At the HSE06 hybrid DFT level, SrNiF6 (R-3) shows a calculated bandgap energy of 4.11 eV.
According to r2SCAN+rVV10, Ge1 Hg1 Li1 Na1 (P1̄, #2) has a calculated bandgap energy of 0.00 eV.
At the HSE06 hybrid DFT level, Cl9 Ga2 K1 Te6 (P1, #1) shows a calculated bandgap energy of 2.34 eV.
According to r2SCAN+rVV10, As2 Se1 Zn4 (P2/m, #10) has a calculated bandgap energy of 0.44 eV.
According to r2SCAN+rVV10, Ba1 F5 Tl1 (Pbcm, #57) has a calculated bandgap energy of 3.58 eV.
According to HSE06 hybrid DFT, zinc silicon nitride (I4̄2d, #122) has a calculated bandgap energy of 4.59 eV.
At the HSE06 hybrid DFT level, Al1 As7 Ga6 (R3m, #160) shows a calculated bandgap energy of 1.46 eV.
Experiment gives Ca2SnS4 (orthorhombic) a band gap of 2.32 eV. At the DD-r2SCANH with spin-orbit coupling level, Ca2SnS4 (P-1) shows a calculated bandgap energy of 1.63 eV.
According to DD-RSH-CAM, Ba1 O4 Tm2 (Pnma, #62) (remark: 4f levels left out) has a calculated bandgap energy of 6.12 eV.
According to r2SCAN meta-GGA, MgMn2N2 (P42/nmc) has a calculated bandgap energy of 0.79 eV.
According to HSE06 hybrid DFT, PbCd5O2(OH)6F4 (P1) has a calculated bandgap energy of 2.37 eV.
According to GW (G0W0@r2SCAN), Al1 F4 H2 O2 Sc1 (Imma, #74) has a calculated bandgap energy of 10.12 eV.
According to r2SCAN+rVV10, Al2Sn2O5 (P2/c) has a calculated bandgap energy of 2.58 eV.
As measured, SnS (Pnma) has a band gap of 1.05 eV (alpha-SnS, orthorhombic Pnma). According to HSE06 hybrid DFT, α-SnS (Pnma) has a calculated bandgap energy of 1.18 eV.
According to HSE06 hybrid DFT, magnesium tetraborate (Iba2, #45) has a calculated bandgap energy of 7.28 eV.
In the lab, Bi2O3 (cubic) shows a band gap of 2.9 eV (300 K, approximate). According to r2SCANh, bismuth(III) oxide (P4₂, #77) has a calculated bandgap energy of 3.67 eV.
At the r2SCAN meta-GGA level, Na2 O4 Sn1 Zn1 (I4̄2m, #121) shows a calculated bandgap energy of 2.12 eV.
At the r2SCAN meta-GGA level, Zr2TiN4 (Pnma) shows a calculated bandgap energy of 0.69 eV.
At the QSGW level, Hf2 N2 Se1 (Immm, #71) shows a calculated bandgap energy of 3.84 eV.
According to r2SCAN meta-GGA, Nb1 O4 Os1 (Pc, #7) has a calculated bandgap energy of 0.00 eV.
According to r2SCAN+rVV10, Hg4 Li5 Pb1 Sb3 (P4̄3m, #215) has a calculated bandgap energy of 0.00 eV.
At the r2SCAN meta-GGA level, Be4 C3 Zr1 (R3̄m, #166) shows a calculated bandgap energy of 0.00 eV.
According to r2SCAN meta-GGA, Ag1 Nb1 S3 (P3₁, #144) has a calculated bandgap energy of 0.91 eV.
At the r2SCAN+U level, Fe2 Mo2 O10 Zn1 (P3m1, #156) shows a calculated bandgap energy of 2.37 eV.
At the HSE06 hybrid DFT level, CaY2Po4 (Cmcm) shows a calculated bandgap energy of 0.76 eV.
At the r2SCAN meta-GGA level, Hf1 Mo2 O5 (P2₁/c, #14) shows a calculated bandgap energy of 0.00 eV.
At the r2SCAN meta-GGA level, Ge1 P2 Sr5 (P2₁/c, #14) shows a calculated bandgap energy of 0.30 eV.
According to r2SCAN+rVV10, Mg1 Sb2 Si1 Te6 (P3, #143) (without spin polarization) has a calculated bandgap energy of 0.00 eV.
At the r2SCAN meta-GGA level, F7 Pd1 Sc1 Zn1 (P2₁/c, #14) shows a calculated bandgap energy of 1.37 eV.
At the r2SCAN+rVV10 level, Cu5Se3 (P21/c) shows a calculated bandgap energy of 0.00 eV.
At the r2SCAN meta-GGA level, BaMo2O6 (C2/m) shows a calculated bandgap energy of 0.00 eV.
According to r2SCAN+rVV10, ScAg3GaBi3 (R3m) has a calculated bandgap energy of 0.00 eV.